Computed values

Calculations on rhombohedral Ce2CdHgO6 in #155 (ε_biax = +1.2% in the (11-20) plane) with GGA-PBEsol yield a relative change in the (11-20) interplanar spacing of -1.341 %.
Calculations on hexagonal CoAg in #187 (ε_biax = -3% in the (11-20) plane) with MACE-MPA-0 (machine-learned potential) yield a strain energy per atom of 14.88 meV atom⁻¹ and a mean biaxial stress (tension positive) of -5.165 GPa.
With r2SCAN+D3(BJ), we obtain for trigonal HfSSe in #156 an a-axis length of 3.681 angstrom, a cell parameter along the c axis of 6.038 angstrom, a mass density of 6.786 g/cm³ and a mean nearest-neighbor separation of 2.577 angstrom.
Calculations on monoclinic Sn2GeSi3N8 in #6 (uniaxial strain ∥ [001]: -3.6%) with PBE+D3 yield a theoretical minimum direct band gap of 2.012 eV.
With PET-MAD-S 1.6 (machine-learned potential), we obtain for CuPt-ordered In0.5Ga0.5Sb in #160 (ε_biax = -1.6% in the (0001) plane) (remark: without LO-TO splitting) a top zone-centre optical mode of 208 cm-1.
With GGA-PBEsol, we obtain for trigonal Cs3As5O9 in #157 a static k value of 7.7.
Calculations on monoclinic CdIn2Se2Te2 in #5 with HSE yield a theoretical band gap E_g of 1.27 eV.
Calculations on BiOBr in Pnma (+2.25% biaxial strain in the (001) plane) with r²SCAN yield an a-axis length of 7.566 angstrom, a cell length b of 4.001 angstrom, a cell parameter along the c axis of 9.186 angstrom, a mass density of 7.282 g/cm³, a mean nearest-neighbor separation of 2.451 angstrom and a minimum first-shell distance around Bi of 2.141 angstrom. In the lab, unstrained BiOBr (P4/nmm) shows a density of 8.08 g/cm³ (288 K).
With GLLB-SC, we obtain for trigonal ordered Cd0.5Zn0.5Se in #156 (uniaxial strain ∥ [1-100]: -2%) a theoretical band gap E_g of 1.52 eV. Experiment gives unstrained Cd0.5Zn0.5Se (alloy, F-43m) a band gap of 2.1 eV (experimental value quoted from Adachi's 2009 compilation).
With vdW-DF, we obtain for Ni2CoPd in P-6m2 a net magnetization of 0.83 Bohr magnetons per atom.
With DFT-LDA, we obtain for TaRuCo2 in P4/mmm (+1.8% shear strain between [110] and [001]) a density of electronic states g(E) within roughly 0.2 eV on either side of the Fermi level of 1.004 states/eV per atom, an average Fermi velocity of 3.363 10⁵ m/s, a strain energy per atom of 2.458 meV atom⁻¹ and a shear stress of 3.587 GPa.
With CHGNet 0.3.0 (machine-learned potential), we obtain for tetragonal Bi2CoAlO6 in #123 a softest optical mode frequency at q = 0 (negative if unstable) of -189.0 cm-1.
Calculations on a two-dimensional crystal of ordered W0.5Mo0.5O3 (in-plane ε_xx = ε_yy = -0.75%) with r²SCAN yield a theoretical minimum direct band gap of 1.233 eV.
Calculations on trigonal YGa2Al3N6 in #156 (ε_biax = +1% in the (11-20) plane) with GGA-PBE yield a theoretical band gap E_g of 2.07 eV.
With r²SCAN, we obtain for MgZnSe2 in Pmc21 a reciprocal of the direction-averaged inverse hole effective mass of 0.456 m₀.
Calculations on trigonal ScInGaN3 in #156 with GGA-PBEsol yield an a-axis length of 3.167 angstrom, a cell parameter along the c axis of 7.641 angstrom, a mass density of 6.791 g/cm³ and a mean nearest-neighbor separation of 2.206 angstrom.
With MACE-MPA-0 (machine-learned potential), we obtain for monoclinic ordered Ge0.5Si0.5O2 in #5 (ε_biax = +1% in the (010) plane) a mean atomic volume of 16.8 Å³ per atom.
With PW91, we obtain for hexagonal Ta6BSi2 in #189 a density of electronic states g(E) within roughly 0.2 eV on either side of the Fermi level of 1.004 states/eV per atom.
Calculations on trigonal Mg2Zn2S3Se in #156 (ε_biax = -1.6% in the (0001) plane) with GGA-PBEsol yield a strain energy per atom of 4.278 meV atom⁻¹ and a mean biaxial stress (tension positive) of -1.917 GPa.
With PBE+D3(BJ), we obtain for trigonal In2AlGaSSe3 in #156 (uniaxial strain ∥ [1-100]: -0.8%) a reciprocal of the direction-averaged inverse hole effective mass of 0.263 m₀, a strain energy per atom of 0.382 meV atom⁻¹ and a stress along the uniaxial loading direction (positive for tension) of -0.557 GPa.
With LAK, we obtain for tetragonal Si2C3 in #119 (uniaxial strain ∥ [001]: +2.4%) a reciprocal of the direction-averaged inverse hole effective mass of 0.527 m₀, a strain energy per atom of 7.808 meV atom⁻¹ and a stress along the uniaxial loading direction (positive for tension) of 11.31 GPa.
With LAK, we obtain for orthorhombic Ba3ZrTi2O9 in #35 an electron effective mass of 0.73 m₀.
Calculations on tetragonal Ba3ZrOsO7 in #107 with GGA-PBEsol yield a mean atomic volume of 14.8 Å³ per atom.
With GGA-PBEsol, we obtain for beta-InGaO3 ((001) in-plane biaxial strain of +1.6%, no out-of-plane cell relaxation) a mean nearest-neighbor separation of 1.916 angstrom, a minimum first-shell distance around O of 1.838 angstrom and a longest O bond length in the first coordination shell of 1.890 angstrom.